PBE+U gives CrTeO4F [#15] a maximum local spin moment of 2.900 Bohr magnetons.
PBE+rVV10L gives VSnS4 [P-3m1] a maximum local spin moment of 1.112 Bohr magnetons.
r2SCAN gives VFeP2S6 [#5] (at 2 gigapascals) a maximum local spin moment of 3.243 Bohr magnetons.
r2SCAN gives Mn3Ge [P63/mmc] a maximum local spin moment of 2.472 Bohr magnetons. Experiment gives it an ordered moment of 2.5 μB (for Mn, roughly, at 100 K, by neutron diffraction, on a powder).
PBE gives TiFeO3 [#161] (+2.4% uniaxial deformation along [0001]) a maximum local spin moment of 3.289 Bohr magnetons, a ΔE vs. the undeformed cell of 3.046 meV per atom and a tension-positive uniaxial stress of 3.756 GPa. Experiment gives unstrained TiFeO3 (ilmenite, R-3) an ordered moment of 4 μB (for Fe).
PBE+U predicts that Ba3CdV2O9 [#164] has a maximum local spin moment of 0.000 Bohr magnetons.
PBEsol predicts that Suzuki phase Na6MnCl8 (+1.5% uniaxial deformation along [110]) has a maximum local spin moment of 4.337 Bohr magnetons, a ΔE vs. the undeformed cell of 0.484 meV per atom and a tension-positive uniaxial stress of 0.445 GPa.
LDA predicts that EuCd [R-3m] has a maximum local spin moment of 6.838 Bohr magnetons.
PBE+U predicts that CsMnNiF5 [#15] has a maximum local spin moment of 4.660 Bohr magnetons.
LDA gives CaSrMn2O6 [#123] (remark: not the ground state) a maximum local spin moment of 2.445 Bohr magnetons.
HSE06 gives NiWO4 [P2/c] (-2.4% uniaxial strain along [001]) a maximum local spin moment of 1.726 Bohr magnetons. Experimentally, unstrained NiWO4 (P2/c) has an ordered moment of 2.25 μB (single crystal, for Ni, single-crystal neutron diffraction).
HSE06 predicts that CrI2 [P21] has a maximum local spin moment of 3.798 Bohr magnetons. Measurements on CrI2 (Cmc21) find an ordered moment of 2.95 μB (for Cr, 8 K, time-of-flight neutron powder diffraction).
PBE gives FeNbO4 (iron(III) niobate) [#22] a maximum local spin moment of 3.555 Bohr magnetons.
B3LYP predicts that Cr2OSI2 [#25] (at 2 gigapascals) has a maximum local spin moment of 3.064 Bohr magnetons.
PBE gives SrMnS3 [#186] a maximum local spin moment of 2.773 Bohr magnetons.
PBE+U predicts that La2FeCoO6 [#2] has a maximum local spin moment of 4.080 Bohr magnetons.